PET-OMat-S (machine-learned potential) predicts that Ti2PN (P4/mmm) (remark: without LO-TO splitting) has a top optical phonon of 501 cm⁻¹.

DFT (r2SCAN) predicts that TaPt₃ (Pm-3m) has an elastic constant C44 of 70.48 GPa, a Poisson's ratio (Hill average) of 0.380, a longitudinal speed of sound in a polycrystal of 4.325 km/s, a transverse speed of sound in a polycrystal of 1.903 km/s and an elastic Debye temperature of 255.7 K.

PET-OMat-S+D3(BJ) (machine-learned potential) predicts that YGaAl2N4 (P3m1) (-3% uniaxial strain along [0001]) has an energy relative to the unstrained cell of 8.203 meV/atom and a uniaxial stress, positive in tension of -6.689 GPa.

DFT (PBEsol) predicts that a sheet of Ti3SnS8 has a work function of 6.02 eV.

DFT (PBEsol) predicts that Zn₄GeSiO₈ (I-4) (uniaxially strained by +4.5% along [100], zero transverse strain) has a mean electron mass of 0.28 electron masses.

WC predicts that RuRh2CoAl4 (P4mm) (-1.5% biaxial strain in the (001) plane) has a density of states within about 0.2 eV of the Fermi level of 0.286 states/eV per atom.

DFT (PBEsol) gives zinc-blende cadmium(II) telluride (-3% equibiaxial strain in (001)) (remark: without LO-TO splitting) a top optical phonon of 151 cm⁻¹. When unstrained CdTe (F-43m) is measured, the highest zone-centre phonon is 141 cm⁻¹ (Raman scattering).

DFT (PBE) gives AuAg2Sn (P3m1) a density of 10.97 g/cm³, a mean distance to the nearest neighbour of 2.937 Å, a lattice constant a of 3.104 Å, a lattice constant c of 9.643 Å and a mean distance from the Sn site to its 12 nearest neighbours of 3.107 Å.

rVV10 gives ScGe₂InTe₅ (P3m1) (under biaxial strain of +1% in the (0001) plane, other dimensions fixed) a theoretical band gap of 0.00 eV.

revPBE predicts that SrCdAsI (Pmm2) has a mean electron mass of 0.22 electron masses.

SevenNet-0 (machine-learned potential) predicts that CoNiGeSi (Pmm2) (-1% equibiaxial strain in (100)) has an energy relative to the unstrained cell of 1.469 meV/atom and a mean in-plane stress, positive in tension of -1.965 GPa.

DFT (PBE) gives calcite-type indium(III) borate a static permittivity of 10.2.

LAK gives rutile tungsten(IV) oxide a theoretical band gap of 0.00 eV.

SevenNet-0 (machine-learned potential) predicts that Ta₂AsP (P-6m2) (uniaxially strained by +3% along [11-20], zero transverse strain) (remark: without LO-TO splitting) has a top optical phonon of 287 cm⁻¹.

DFT (PBEsol) predicts that SnGe₂O₆ (C222) (with the lattice vectors of TiGe₂O₆) has a mean distance to the nearest neighbour of 1.751 Å and a mean distance from the Sn site to its 4 nearest neighbours of 1.922 Å.

LDA+U gives Nb₂Mo₂O₁₁ (R-3m) a mean electron mass of 0.62 electron masses.

DFT (PBE) gives Co₃Bi₂P₂ (C2/m) a mean distance from the P site to its 3 nearest neighbours of 2.189 Å.

DFT (PBE) predicts that rubidium iodide (P6₃/mmc) (pressurized to 1 GPa) has a bulk modulus of 14 GPa. When RbI (Fm-3m) at ambient pressure is measured, the bulk modulus is 10.6 GPa (300 K).

DFT (PBEsol) predicts that CdAgPO₄ (Cmcm) (-0.5% equibiaxial strain in (001)) has a mean electron mass of 0.35 electron masses.

DFT (PBEsol) gives Pb2NbTiO6 (I4mm) a density of states within about 0.2 eV of the Fermi level of 0.258 states/eV per atom.

EAM (force field) predicts that FeCoPt (P3m1) has a volume of 12.3 Å³ per atom.

DFT (r2SCAN) gives Cd₂ZnS₃ (I-4m2) (uniaxial strain ∥ [100]: +1%) a lattice constant c of 17.22 Å, a density of 4.566 g/cm³, a mean distance to the nearest neighbour of 2.451 Å, a shortest distance from Cd to its first shell of neighbours of 2.535 Å, a longest distance from Cd to its first shell of neighbours of 2.538 Å and a mean transverse strain of -0.338 %.

RPBE predicts that Zn₃S₂Se (P3m1) (under biaxial strain of +3.6% in the (0001) plane, other dimensions fixed) has a theoretical smallest direct gap of 1.488 eV.

DFT (PBE) predicts that YSc₂AlN₄ (Pm) (remark: doubtful: it includes the strain energy of another functional's geometry) has an energy of formation of -1.59 eV per atom.